mBEEF predicts that a (100)-oriented surface of Li2RbF3 (space group Immm) (9.6 Å film) has an E_vac − E_CBM of 0.95 eV.
HSE06 gives a (001) film of ReTe2 (about 13 Å thick, with Se for the outermost Te) a calculated bandgap energy of 0.00 eV.
r2SCAN+rVV10 gives Se substituting for Sb (5-fold site) in stibnite Sb2S3 (space group Pnma) (1 in 16) an a-axis lattice constant of 11.41 Å, a b-axis length of 3.850 Å, a c of 11.20 Å, an average of the 5 shortest interatomic distances from the doping site of 2.801 Å and a per-atom volume change ΔV/V0 of -0.317 %.
HSE06 gives a (001)-oriented surface of TaAsTe (space group Immm) (19.3 Å film) a density of states N(E) averaged over approximately EF ± 0.2 eV of 0.412 states/eV per atom.
LDA predicts that a (110)-oriented surface of ZnPd2Sc3 (space group P4/mmm) (7.0 Å film) has a work function of 3.30 eV.
r2SCAN+D3(BJ)-ATM predicts that a (101)-oriented surface of L10 PtV (15.4 Å film) has a density of states N(E) averaged over approximately EF ± 0.2 eV of 0.855 states/eV per atom.
As measured, Bi2Te2S (R-3m) has a volume of 32.48 Å³/atom (diffraction). r2SCAN+D3(BJ) gives Bi2Te2S (space group C2/m) a mean atomic volume of 31.8 Å³/atom.
r2SCAN+rVV10 predicts that a (001)-oriented surface of CoS2Cl2 (space group C2/m) (20.9 Å film) (remark: doubtful: a missing or small moment may come from starting with too little spin, or none) has a work function of 6.04 eV.
MACE-MPA-0 (machine-learned potential) gives GaCo3Fe2 (space group C2/m) a ΘD (elastic) of 422.2 K.
HSE06 predicts that NiScMg (space group Cmcm) has a calculated bandgap energy of 0.00 eV.
HSE06 gives a neutral Pd vacancy (site 3 of 7) in Pd13Sn2 (space group P-1) (30-atom cell, Pd-rich) (remark: doubtful: it includes the strain energy of another functional's geometry) a ΔEf of 1.12 eV.
SCAN0 predicts that Sn11Si (space group C2) has an onset of the high-absorption region (α ≥ 10/μm) of 1.428 eV, a reflectance at 589 nm of 58.48 %, an index of refraction at 589 nm of 6.311, an imaginary part of the refractive index at 589 nm of 2.712, an index of refraction at 193 nm of 0.797 and an imaginary part of the refractive index at 193 nm of 2.557.
In the lab, bulk Sr2SnO4 (Cmce) shows an optical gap of 4.6 eV (roughly, at an unstated temperature, by optical absorption). HISS gives a (110)-oriented surface of strontium orthostannate (space group Cmce) (7.8 Å film) a calculated minimum vertical band gap of 4.830 eV.
r2SCAN+rVV10 predicts that TlLi2ICl2 (space group I-42m) has a mean atomic volume of 26.1 Å³/atom.
HISS+SOC predicts that an atomically thin sheet of AlGaSe3 (space group Cmc2_1) (3 layers) has a valence band maximum below the vacuum level of 6.84 eV.
LDA predicts that a neutral carbon vacancy in ordered Zr2CSi0.5Sn0.5 (space group P-6m2) (32-atom cell, from the pure elements) (remark: doubtful: it includes the strain energy of another functional's geometry) has a ΔEf of 3.31 eV.